Computed values

We ran PET-OMAD-S (machine-learned potential) on a sheet of InSbSTe2 and found that its heat of formation is -0.17 eV/atom.
When LiNaB2O4 (I-4) (uniaxial ε_[110] = -3.6%, ε_⊥ = 0) is calculated with DFT-PBE, the conduction-band effective mass is 0.66 m₀.
We ran DFT (LDA) on Bi2Te3 (R-3m) (-0.75% biaxial strain in the (0001) plane) (remark: doubtful: the gap is so narrow that the bands may be inverted) and found that its directional harmonic mean hole mass ⟨1/m_h*⟩⁻¹ is 0.055 m₀. Experiment gives unstrained Bi2Te3 (R-3m) a hole mass of 0.2 m_e (300 K).
When δ2-MoN (uniaxial strain ε = -4.5% along [1-100]) is calculated with PET-OMAD-S (machine-learned potential), the mean atomic volume is 9.6 A^3/atom. When unstrained MoN (P63mc) is measured, the volume is 10.01 Å³/atom (diffraction).